crystal  symmetry  case  theory  remark  cell volume per atom [A^3/atom]  experimental value
Sn$_{2}$Cd$_{3}$Se$_{4}$Te  I4mm, No. 107  -  PET-MAD-S 1.6 (machine-learned potential)  -  25.8  -
Au  Fm$\bar{3}$m, No. 225  -  PBE  -  18.2  volume = 16.96 Å³/atom (diffraction)
TaMo3S8  Imm2  +1% uniaxial strain along [010]  PBE+D3(BJ)  -  17.7  -
2H-CrSe$_{2}$  -  -  r2SCAN+rVV10  -  19.0  -
Ge$_{2}$HfTiO$_{6}$  Fm$\bar{3}$m, No. 225  -  TPSS  -  12.5  -
Ru$_{2}$B$_{3}$  P6$_{3}$/mmc, No. 194  under biaxial strain of -0.5% in the (0001) plane  PET-MAD-S 1.6 (machine-learned potential)  -  9.3  unstrained Ru2B3 (P63/mmc): volume = 9.36 Å³/atom (diffraction)
TaZrC$_{2}$  R$\bar{3}$m, No. 166  -  rev-vdW-DF2  -  11.9  -
CoAg  P3m1  -  SevenNet-l3i5 (machine-learned potential)  -  14.4  -
Ti$_{2}$CS$_{2}$  I4/mmm, No. 139  -  r2SCAN+D3(BJ)  -  17.5  -
CeRu2Si2  I4/mmm, tetragonal  -  PBEsol  -  16.6  volume = 17.15 Å³/atom (diffraction)
In$_{2}$TeS  Ima2, No. 46  -  r²SCAN  -  29.8  -
L10 NiFe  P4/mmm, No. 123  Cmmm starting structure  PET-OMat-S (machine-learned potential)  -  11.2  volume = 11.49 Å³/atom (diffraction)
alpha2-Ti$_{3}$Al  -  ε_[0001] = +1%, uniaxial  r2SCAN+rVV10  -  16.5  unstrained Ti3Al (P63/mmc): volume = 16.72 Å³/atom (300 K, diffraction)
layered hexagonal AlN  -  -  r²SCAN  -  9.7  AlN (P63mc): volume = 10.43 Å³/atom (diffraction)
RuNbO$_{4}$  Cmmm, No. 65  -  PBE  -  11.5  -
ZnSiP2  Fdd2  -  PBE  -  19.4  -
Al4P3Sb  Cm  -  PBEsol  -  22.4  -
WMoN2  P3m1  at 6 GPa  revPBE  -  10.2  -
ZrTa$_{2}$NbN$_{4}$  P2/m, No. 10  -  PBEsol  -  10.8  -
MgPbZr$_{2}$S$_{6}$  Pmm2, No. 25  under biaxial strain of +1% in the (100) plane  PBEsol  doubtful: the cells may differ in a second way, such as a distortion that only some of them made, so their differences needn't come from the stated change  27.4  -
Pt$_{2}$GaSb  Pmn2$_{1}$, No. 31  under biaxial strain of -1.2% in the (001) plane  PBEsol  -  17.5  -
In$_{4}$Ga$_{4}$Se$_{6}$TeS  Amm2, No. 38  ε_[010] = -1%, uniaxial  PBE  -  27.0  -
InGa$_{4}$Sb$_{5}$  R3m, No. 160  -  PET-OMat-S (machine-learned potential)  -  31.3  -
InGa$_{2}$N$_{2}$Bi  P3m1, No. 156  -  LDA  -  18.0  -